Calculated properties

* CaLaIrCu (space group P3m1): DFT-r2SCAN lattice parameter along the a axis 4.722 angstrom, c 5.053 angstrom, density 7.399 g/cm3, average nearest-neighbor distance ⟨d$_{NN}$⟩ 2.731 angstrom
* CuHf3N4 (space group Pm-3m): DFT-PBEsol density 12.32 g/cm3, average nearest-neighbor distance ⟨d$_{NN}$⟩ 2.226 angstrom, lattice parameter along the a axis 4.452 angstrom, Cu-site bond length averaged over the 6 nearest neighbours 2.226 angstrom
* NaLiSe (space group P42/mmc): DFT-PBEsol E$_{form}$ -1.08 eV/atom
* La$_{3}$AuCu$_{2}$ (space group P4/mmm): DFT-HSE06 (remark: without LO-TO splitting) maximum zone-center phonon frequency (no LO-TO splitting) 112 1/cm
* GaAl$_{5}$PAs$_{5}$ (space group P3m1), +2.4% biaxial strain in the (0001) plane, other dimensions held: SCAN ΔE vs. the undeformed cell 15.17 meV atom⁻¹, mean in-plane normal stress in the tension-positive convention 4.264 GPa
* HfTaGe (space group I4/mmm): DFT-r2SCAN electronic density of states near the Fermi level (within about 0.4 eV) 0.420 states/eV per atom
* Ag$_{2}$AlIn (space group R3m): DFT-PBEsol volume per atom 19.4 Å^3/atom
* Zr3C2 (space group C2/m): PET-MAD-S 1.6 (machine-learned potential) wavenumber of the lowest-lying optical phonon at the Brillouin zone centre (negative if imaginary) 158.2 1/cm
* Zr$_{3}$S$_{3}$SeTe$_{2}$ (space group P31m): rVV10 (remark: without LO-TO splitting) maximum zone-center phonon frequency (no LO-TO splitting) 284 1/cm
* alpha-AlAsO$_{4}$, +1.5% biaxial strain in the (0001) plane: DD-RSH-CAM calculated lowest direct band-gap energy E$_{dir}$ 9.508 eV
* CsSnH (space group P2$_{1}$/m): DFT-PBEsol bulk modulus 12 GPa
* ZnAl$_{2}$Se$_{4}$ (space group I$\bar{4}$2m): DFT-HSE06 calculated band gap 3.09 eV; vs experiment: ZnAl2Se4 (I-4): band gap = 3.52 eV (13 K, optical energy gap)
* CsNa$_{5}$Bi$_{2}$ (space group P3m1): DFT-r2SCAN wavenumber of the lowest-lying optical phonon at the Brillouin zone centre (negative if imaginary) 24.83 1/cm
* RbInSnBr6 (space group P312): DFT-PBEsol bulk modulus 11 GPa
* GaAl$_{4}$N$_{5}$ (space group R3m): PET-OMat-S (machine-learned potential) C44 104.2 GPa, ν$_{VRH}$ 0.234, empirical-model Hv 18.21 GPa, v$_{L}$ (polycrystal) 9.579 km s⁻¹, transverse sound velocity v$_{t}$ of the polycrystalline aggregate 5.647 km s⁻¹, elastic Debye temperature θ$_{D}$ 840.9 K
* Ba$_{3}$SrTa$_{2}$O$_{9}$ (space group P$\bar{3}$m1): DFT-r2SCAN E$_{form}$ -3.27 eV/atom